DFT results

crystal, space group, case, functional, remark, calculated smallest direct gap [eV], lab value
SiGeO4 (100), "P2_1, monoclinic", slab thickness = 4.4 Å, DFT-LDA, -, 4.055, -
hexagonal Rb3Sb, P63/mmc, -, HSE06@PBE, -, 0.808, "Rb3Sb (cubic, Li3Bi type, Fm-3m): band gap = 1.0 eV (p-type)"
KRbAu2, Fm-3m, "(110) surface, 11.6 Å film", hybrid DFT (HSE06), -, 0.915, -
alpha-cristobalite silica (001), "P4_12_12, tetragonal", slab thickness = 8.8 Å, HSE06@PBE, -, 5.569, "bulk SiO2 (P42/mnm): optical gap = 8.75 eV (single crystal, 290 K, optical absorption threshold)"
hafnium oxide (HfO2), "C2/m, monoclinic", -, PBE0@PBE, -, 7.888, HfO2 (phase not stated): smallest direct gap = 5.9 eV
zinc-blende InP, F-43m, "(110) surface, 8.3 Å film", HSE06@PBE, -, 1.964, "bulk InP (cubic (-43m), F-43m): band gap = 1.35 eV"
chalcopyrite magnesium silicon phosphide (110), -, slab thickness = 16.2 Å, HSE06@PBE, -, 1.907, "bulk MgSiP2 (chalcopyrite, I-42d): band gap = 2.34 eV (UV-vis-NIR transmittance)"
Si3GeC2, Cc, -, rSCAN, -, 0.359, -
Al2GaInP4, "Cm, monoclinic", -, DFT (PBE), -, 1.560, -
magnesium oxide (MgO), -, -, DFT (PBE), -, 4.489, "band gap = 7.8 eV (rock-salt, approximate)"
HfZrS3Te, Cm, "sheet, 5 layers", DFT (r2SCAN), doubtful: the gap is so narrow that the bands may be crossed or inverted, 0.193, -
BiSbTe3, R3m, "sheet, 3 layers", revPBE+D3(BJ), -, 0.366, -
β-InSe, P63/mmc, -, r²SCAN+D3(BJ)-ATM+SOC, -, 0.860, "band gap = 1.34 eV (as the energy of the lowest free exciton, at 17 K, by optical absorption, on a single crystal)"
2H-SnS2, P-3m1, -, PBE0@PBE, -, 3.283, "smallest direct gap = 2.88 eV (CdI2 type (C6), direct transition, optical absorption)"
CaKCO3F (11-20), "P-6m2, hexagonal", slab thickness = 10.3 Å, DFT-LDA, -, 3.896, -
Sn4S7Se, Cm, "sheet, 2 layers", PBE+D3(BJ), -, 1.104, -